Computed values

In experiments on AlN (P63mc), the band gap is 6.2 eV (wurtzite, 298 K). At the LDA level, wurtzite AlN in P63mc shows a theoretical band gap of 4.6 eV. According to GGA-PBEsol, monoclinic NiPt$_3$GeSi$_3$ in Pm (P = 5 GPa) has a volume of 14 Å³ per atom. At the GGA-PBEsol level, tetragonal Fe-Pt-Ni compound FePt$_2$Ni in P4/mmm (under uniaxial strain of -1% in the [001] direction) shows a theoretical band gap of 0.0 eV. According to GGA-PBEsol, monoclinic SrC$_2$N$_2$Se$_2$ in C2/c (under uniaxial strain of -2.4% in the [001] direction) has an energy relative to the unstrained cell of 1.517 meV/atom and a uniaxial stress, positive in tension of -0.955 GPa. According to EAM (force field), Co3Pt2Ni3 in P4mm (remark: without LO-TO splitting) has a highest zone-center phonon of 283 cm⁻¹. According to PET-OMAD-S (machine-learned potential), monoclinic ordered AsSbSe$_{0.5}$Te$_{2.5}$ in Cm has a volume of 28 Å³ per atom. According to rev-vdW-DF2, Sn4GeS2Se8 in P3m1 has a density of 5.540 g/cm³, a mean distance to the nearest neighbour of 2.684 Å, a lattice constant a of 3.790 Å, a lattice constant c of 29.96 Å and a mean distance from the Ge site to its 6 nearest neighbours of 2.594 Å. According to GGA-PBE, rock-salt strontium telluride in Fm$\bar{3}$m (uniaxial strain ∥ [111]: +2%, transverse dimensions constant) has a mean distance to the nearest neighbour of 3.384 Å, a shortest distance from Sr to its first shell of neighbours of 3.384 Å and a longest distance from Sr to its first shell of neighbours of 3.384 Å. At the GGA-PBEsol level, InGaAl2O6 in Cm (+3% biaxial strain in the (010) plane, other dimensions held) shows an electron effective mass of 0.28 electron masses. According to SevenNet-l3i5 (machine-learned potential), cubic calcium iron hydride (CaFeH$_3$) in Pm$\bar{3}$m has a lowest optical phonon at the zone centre (negative if imaginary) of 132.2 cm⁻¹. Experimentally, unstrained InTe (I4/mcm) has a band gap of 0.22 eV (polycrystal, optical absorption). At the PBE+D3 level, rhombohedral InTe (indium monotelluride) in R3m ((0001) biaxial strain, ε = +1.2%) (remark: doubtful: the gap is so narrow that the bands may be crossed or inverted) shows a theoretical band gap of 0.1 eV. According to PET-OMat-S (machine-learned potential), CuPt-ordered InGaSb2 in R3m (-2.4% biaxial strain in the (0001) plane) has a volume of 32 Å³ per atom. According to GGA-PBEsol, tetragonal GeYInSe$_4$ in I$\bar{4}$m2 has a density of 5.700 g/cm³, a mean distance to the nearest neighbour of 2.764 Å, a lattice constant a of 5.596 Å, a lattice constant c of 11.02 Å and a mean distance from the Y site to its 6 nearest neighbours of 2.813 Å. According to PBE+U, MgCoO2 in Pmn21 (+2% biaxial strain in the (010) plane) has a largest spin moment on one atom of 2.666 μB. Experimentally, CeRu2Si2 (I4/mmm) has a volume of 17.15 Å³/atom (diffraction). According to r²SCAN, CeRu2Si2 in I4/mmm has a volume of 17 Å³ per atom. In the lab, BaFBr (P4/nmm) shows a refractive index of 1.738 (powder, at 589 nm, in the basal plane, grain immersion in white light). At the GGA-PBEsol level, matlockite-type BaFBr in P4/nmm shows a lowest optical phonon at the zone centre (negative if imaginary) of 73.41 cm⁻¹, a mean electronic relative permittivity of 3.345, a long-wavelength refractive index (mean over directions) of 1.829 and a birefringence (extraordinary less ordinary index) of -0.022. According to LAK, tetragonal ordered ZnS$_{0.8}$Te$_{0.2}$ in I$\bar{4}$m2 has a hole mass (harmonic mean over directions) of 0.474 m_e. At the MACE-MPA-0 (machine-learned potential) level, rhombohedral NaNbO$_3$ (sodium niobate) in R3c shows an elastic constant C44 of 31.77 GPa, a Poisson's ratio (Hill average) of 0.318, a longitudinal speed of sound in a polycrystal of 5.913 km/s, a transverse speed of sound in a polycrystal of 3.054 km/s and an elastic Debye temperature of 437.4 K. As measured, LaLuO3 (perovskite, Pnma) has an optical gap of 5.6 eV. At the HSE06@PBE level, trigonal LaLuO$_3$ (lanthanum lutetium oxide) in P$\bar{3}$m1 (remark: doubtful) shows a theoretical smallest direct gap of 5.524 eV. At the GGA-PBEsol level, monoclinic ordered Zr$_{0.5}$Ti$_{0.5}$SnTe$_4$ in P2/m shows a density of states within about 0.4 eV of the Fermi level of 0.559 states/eV per atom. At the vdW-DF2 level, orthorhombic hafnium titanium nitride (Hf$_3$Ti$_4$N$_7$) in Immm shows a density of states within about 0.4 eV of the Fermi level of 0.403 states/eV per atom. At the PET-OMAD-S (machine-learned potential) level, rhombohedral ordered Si$_{0.3}$Ge$_{0.7}$ in R3m shows a bulk modulus of 71 GPa. At the MACE-MPA-0 (machine-learned potential) level, RbCuVN2 in P-4m2 shows a volume of 17 Å³ per atom. At the GGA-PBEsol level, CuPt-ordered InSb$_{0.5}$As$_{0.5}$ ((0001) biaxial strain, ε = +1.2%) shows a volume of 32 Å³ per atom.